Simulation summary

We ran r²SCAN+U on LiMn2FeF8 [P-1] and found that its largest atomic moment is 4.23 μB, its magnetisation is 0.44 T and its lead of parallel spins over the best other order is -50 meV per magnetic atom.
Measurements on Rb2WCl6 (Fm-3m) find a volume of 27.42 Å³/atom (293 K, diffraction). When Rb2WCl6 [I4/mmm] is calculated with r²SCAN+rVV10, the volume is 27.0 Å³/atom.
When osmium disilicide (OsSi2) [C2/m] is calculated with r²SCAN, the volume is 14.1 Å³/atom.
We ran r²SCAN on V5IrSi2 [P-4m2] and found that its magnetic moment is 0.00 μB/atom.
When Rh2AsSe3 [P21] is calculated with r²SCAN+rVV10, the volume is 17.9 Å³/atom.
We ran PBE on Re11Pd2Al7 [P4/mmm] and found that its volume is 14.5 Å³/atom.
When Cu2NiSn3S8 [R-3m] is calculated with r²SCAN, the volume is 19.6 Å³/atom.
When beryllium carbonate (BeCO3) [Cc] is calculated with HSE06, the calculated band gap is 7.12 eV.
When LaZnIn [P6_3/mmc] is calculated with r²SCAN, the formation energy is -0.56 eV/atom.
When CaMgTe2 [I-42d] is calculated with HSEsol, the formation energy is -1.27 eV/atom.
We ran r²SCAN+rVV10 on SrAgSb [P6_3/mmc] and found that its formation energy is -0.87 eV/atom.
When CsLu6SbS11 [Pm] is calculated with r²SCAN+rVV10, the density is 5.79 g/cm³, the energy above competing phases is 33 meV/atom and the cohesive energy is 5.43 eV/atom.
We ran r²SCAN on YZrF7 [Cmcm] and found that its magnetic moment is 0.00 μB/atom.
We ran r²SCAN on Zr2ReCo3 [C2/m] and found that its volume is 14.9 Å³/atom.
When lanthanum sulfide bromide (LaSBr) [P2_1/c] is calculated with vdW-DF3-opt2, the volume is 29.0 Å³/atom.
When LiGaI3 [C2/m] is calculated with r²SCAN+rVV10, the density is 4.32 g/cm³, the energy above competing phases is -19 meV/atom and the cohesive energy is 2.68 eV/atom.